Simulation summary

With HSE06+BSE, we obtain for cubic strontium fluoride [Fm-3m] an electron–hole binding energy of the lowest direct excitonic state of 1.395 eV, a lowest bright exciton energy of 7.661 eV and a n at 589 nm including e–h interaction of 1.498. In the lab, it shows a refractive index of 1.435 (at 750 nm). Calculations on Lu₂C₃N₆ [C2/m] with SevenNet-0 (machine-learned potential) yield a bulk modulus B of 114 GPa. With DFT-HSE06, we obtain for CuScS₂ [R-3m] a calculated smallest valence-to-conduction band gap at the same k-point of 3.180 eV. When CuScS2 (P3m1) is measured, the smallest direct gap is 2.3 eV (optical absorption). With r²SCAN+rVV10, we obtain for CdCrF6 [R-3] (on the lattice of ZnCrF6) a total magnetic moment per atom of 0.2 Bohr magnetons per atom.